Calculated properties

With r²SCAN, we obtain for Ag7NiO2 (#166) an average volume per atom of 14.9 Å³ per atom. With r²SCAN, we obtain for Li2PtO3 (C2/m) an average volume per atom of 9.3 Å³ per atom. Calculations on Sn (#64) (spin-unpolarized) with r²SCAN yield an average volume per atom of 34.6 Å³ per atom. Experiment gives Sn (I41/amd) a volume of 27.06 Å³/atom (298 K, diffraction). Calculations on LiTiN2 (I-42d) with r²SCAN yield an average volume per atom of 12.6 Å³ per atom. With GGA-PBE, we obtain for Au4PtU (#216) an average volume per atom of 19.3 Å³ per atom. With r²SCAN, we obtain for ZnLiKO2 (#12) an average volume per atom of 12.7 Å³ per atom. With r²SCAN, we obtain for Fe2SrOSe2 (#59) an average volume per atom of 20.7 Å³ per atom. With r²SCAN, we obtain for VRb3O4 (#114) an average volume per atom of 20.1 Å³ per atom. Calculations on VRbCl3 (#194) with GGA-PBE yield an average volume per atom of 26.8 Å³ per atom. When VRbCl3 (P63/mmc) is measured, the volume is 25.77 Å³/atom (diffraction). Calculations on AlAg3 (#221) with r²SCAN yield an average volume per atom of 16.6 Å³ per atom. With r²SCAN, we obtain for KMgO8 (#120) an average volume per atom of 14.2 Å³ per atom. With r²SCAN, we obtain for Ir3Ti2Zr3 (#193) an average volume per atom of 17.8 Å³ per atom.